Benchmark for phenakite-type Li2BeF4

### Lattice constant a
| source | value | notes |
|---|---|---|
| AM05 | 13.43 Å | calculated |
| revPBE | 13.72 Å | calculated |
| optB88-vdW | 13.35 Å | calculated |
| BEEF-vdW | 13.57 Å | calculated |
| B3LYP | 13.35 Å | calculated |
| GGA-PBEsol | 13.33 Å | calculated |
| PBE0 | 13.33 Å | calculated |
| rVV10 | 13.35 Å | calculated |
| DFT-LDA | 13.02 Å | calculated |
| vdW-DF2 | 13.46 Å | calculated |
| GGA-PBE | 13.49 Å | calculated |
| r²SCAN | 13.28 Å | calculated |
| r2SCAN+D4 | 13.22 Å | calculated |
| HSE | 13.32 Å | calculated |
| experiment | 13.281 Å | X-ray diffraction |
| experiment | 13.19 Å | H1_3 type |
| experiment | 13.29 Å | Be2SiO4 type, single crystal, hexagonal cell, single-crystal X-ray diffraction |

### Lattice constant c
| source | value | notes |
|---|---|---|
| GGA-PBE | 9.008 Å | calculated |
| LAK | 8.831 Å | calculated |
| rVV10 | 8.934 Å | calculated |
| PBE0 | 8.901 Å | calculated |
| revPBE+D3 | 8.975 Å | calculated |
| r2SCAN0 | 8.801 Å | calculated |
| DFT-LDA | 8.703 Å | calculated |
| BLYP | 9.026 Å | calculated |
| HSE | 8.905 Å | calculated |
| vdW-DF-cx | 9.03 Å | calculated |
| MS2 | 8.859 Å | calculated |
| r²SCAN | 8.863 Å | calculated |
| AM05 | 8.979 Å | calculated |
| GGA-PBEsol | 8.906 Å | calculated |
| experiment | 8.888 Å | X-ray diffraction |

### Formation energy
| source | value | notes |
|---|---|---|
| optB88-vdW | -3.321 eV/atom | calculated |
| r2SCAN0 | -3.419 eV/atom | calculated |
| LAK | -3.384 eV/atom | calculated |
| optB86b-vdW | -3.228 eV/atom | calculated |
| GGA-PBEsol | -3.109 eV/atom | calculated |
| PBE0 | -3.259 eV/atom | calculated |
| GGA-PBE | -3.118 eV/atom | calculated |
| revPBE+D3 | -3.027 eV/atom | calculated |
| DFT-LDA | -3.31 eV/atom | calculated |
| HSE | -3.254 eV/atom | calculated |
| r²SCAN | -3.331 eV/atom | calculated |
| HSE06+D3 | -3.255 eV/atom | calculated |
| SCAN | -3.36 eV/atom | calculated |
| r2SCAN+D3 | -3.337 eV/atom | calculated |
| experiment | -2274 kJ/mol, or -3.367 eV/atom | formation enthalpy, 298 K |
| experiment | -2255.2 kJ/mol, or -3.3391 eV/atom | formation enthalpy |
| experiment | -544.25 kcal/mol, or -3.3716 eV/atom | formation enthalpy, 298 K |
| experiment | -2272.7 kJ/mol, or -3.365 eV/atom | formation enthalpy, hexagonal, 298 K |

### Volume
| source | value | notes |
|---|---|---|
| DFT-LDA | 10.14 Å³/atom | calculated |
| RPBE | 11.92 Å³/atom | calculated |
| PET-MAD (a learned potential that was trained on r2SCAN), at its own relaxed structure and not DFT's | 10.73 Å³/atom | calculated |
| revPBE+D3 | 11.06 Å³/atom | calculated |
| MACE-MPA-0 (a learned potential that was trained on PBE), at its own relaxed structure and not DFT's | 11.7 Å³/atom | calculated |
| vdW-DF-cx | 11.28 Å³/atom | calculated |
| LAK | 10.62 Å³/atom | calculated |
| HSE | 10.87 Å³/atom | calculated |
| PBE0 | 10.87 Å³/atom | calculated |
| r2SCAN+rVV10 | 10.57 Å³/atom | calculated |
| r2SCAN+D3 | 10.54 Å³/atom | calculated |
| GGA-PBE | 11.26 Å³/atom | calculated |
| optB88-vdW | 10.95 Å³/atom | calculated |
| GGA-PBEsol | 10.88 Å³/atom | calculated |
| experiment | 10.82 Å³/atom | diffraction |